DFT results

According to r2SCAN, LiHgO [C2/c] (at 2.5 GPa) has a theoretical band gap of 1.73 eV.

At the rev-vdW-DF2 level, atokite (Pd₃Sn) (+0.5% uniaxial strain along [111]) shows a theoretical band gap of 0.00 eV.

At the PBE level, MgSiN₂ (magnesium silicon nitride) [P3m1] (+1.5% biaxial strain in the (0001) plane, other dimensions held) shows a theoretical band gap of 1.33 eV. Experimentally, unstrained MgSiN2 (wurtzite-type superstructure, orthorhombic, Pna21) has a band gap of 5.6 eV (powder, X-ray absorption and emission spectroscopy).

At the HSE06 level, w-boron nitride shows a theoretical band gap of 6.54 eV. Experiment gives BN (h-BN, P63/mmc) a band gap of 5.9 eV (approximate).

According to PBE+D3(BJ), CdZn3Te4 [Cm] (at 12 GPa) has a theoretical band gap of 0.75 eV.

According to PBE+D3, B4 magnesium monoxide has a theoretical band gap of 3.52 eV. Experiment gives MgO (magnesia, Fm-3m) a band gap of 7.8 eV.

At the LDA level, Y₃Al₂ [P4₂/mnm] (+1.2% uniaxial strain along [001]) shows a theoretical band gap of 0.00 eV.

According to AM05, Ti₃AlC [Pm-3m] has a theoretical band gap of 0.00 eV.

According to SCAN, Pb₂HfTiO₆ [P4mm] (+2% biaxial strain in the (001) plane) has a theoretical band gap of 2.75 eV.

According to PBE, SnSSe [Imm2] has a theoretical band gap of 0.00 eV. In the lab, SnSSe (alloy, P-3m1) shows a band gap of 1.59 eV (nanostructure, diffuse reflectance).

According to mBJ, Zn₄Se₂TeS [Amm2] has a theoretical band gap of 1.98 eV.

At the SCAN level, NbMo [Cmmm] (+3.6% shear strain between [010] and [001]) shows a theoretical band gap of 0.00 eV.

At the r2SCAN level, HfTiTaN₃ [P-3m1] (P-3m1 order with 0% unlike pairs) shows a theoretical band gap of 0.00 eV.

At the PW91 level, AlN (aluminium nitride) shows a theoretical band gap of 4.21 eV. Measurements on it find a band gap of 6.2 eV (adamantine, 300 K).

According to PBE+rVV10L, SnGeSe₂ [Pmc2₁] has a theoretical band gap of 0.63 eV.

At the PBEsol level, a nanosheet of Sb₄S₃Se₃ shows a theoretical band gap of 0.95 eV.